We ran PBEsol on neutral molybdenum on the beryllium site (site 2 of 2) in hexagonal Laves phase Be2Mo (supercell of 36 atoms, under beryllium-rich conditions) and found that its E_f is 3.94 eV. We ran PET-OMat-S (machine-learned potential) on Ta3GeSi5 [C2] and found that its B0 is 175 GPa. When a neutral C vacancy in HfNbCN [R3m] (28-atom cell, from the pure elements) is calculated with PBEsol, the E_f is 1.57 eV. When vanadium on the niobium site in NbMoS4 [P-6m2, #187] (substitution level 1/4) is calculated with PBEsol (remark: doubtful: it includes the strain energy of another functional's geometry), the substitutional energy is 0.53 eV. When Ta2NbP3 (010) [Amm2, #38] (9.9 Å thick layer) is calculated with PBEsol (remark: doubtful: the cells may differ in a second way, such as a distortion that only some of them made, so their differences needn't come from the stated change), the density of states within about 0.2 eV of the Fermi energy is 0.513 states/eV per atom. When antimony on the arsenic site in SrInAl2As [P3m1, #156] (substitution level 1/6) is calculated with rev-vdW-DF2, the substitutional energy is 0.43 eV. We ran MACE-MPA-0 (machine-learned potential) on indium monoiodide (InI) [Cmcm, #63] and found that its volume per atom is 40.1 Å^3/atom. Experimentally, it has a volume of 37.20 Å³/atom (diffraction). We ran PBE+D3(BJ) on Mo2ReS3Se3 [Cm, #8] and found that its density of states within about 0.2 eV of the Fermi energy is 0.463 states/eV per atom. When a neutral Ga vacancy in GaIn3Sb4 [Amm2] (32-atom cell, from the pure elements) is calculated with PET-OMAD-S+D3(BJ) (machine-learned potential), the E_f is 1.88 eV. When CaPtGa [Pnma, #62] is calculated with r2SCAN, the volume per atom is 19.8 Å^3/atom. In the lab, CaPtGa (Pnma) shows a volume of 20.14 Å³/atom (diffraction). When ordered Hf0.5Ti0.5O2 (100) [C2/m, #12] (10.3 Å thick layer) is calculated with MACE-MPA-0+D3(BJ) (machine-learned potential), the surface energy γ is 1.16 J/m2. We ran PBE on SrCu2O3 (100) [Pmmn, #59] (6.0 Å thick layer) and found that its WF is 4.03 eV. When ordered Mg0.25Zn0.375Cd0.375O [Pm, #6] is calculated with r2SCAN, the crystal density is 5.489 g/cm3, the average distance from each atom to its closest neighbor is 2.010 angstrom, the lattice parameter along the a axis is 5.855 angstrom, the lattice parameter b is 3.336 angstrom, the unit-cell parameter c is 11.14 angstrom and the conventional unit-cell parameter β is 99.14 deg. When the (010) surface of In2GaPAs2 [Cm] (6.2 Å film) is calculated with RPBE (remark: doubtful: it includes the strain energy of another functional's geometry), the surface energy γ is 0.44 J/m2. When MgY2NiCu [Cmmm, #65] is calculated with LDA, the density of states within about 0.4 eV of the Fermi energy is 0.728 states/eV per atom. We ran PET-OMat-S (machine-learned potential) on neutral aluminum on the arsenic site (site 3 of 6) in InGa4AlAs6 [P3m1, #156] (pure-element reservoirs, 36-atom supercell) and found that its E_f is 2.23 eV.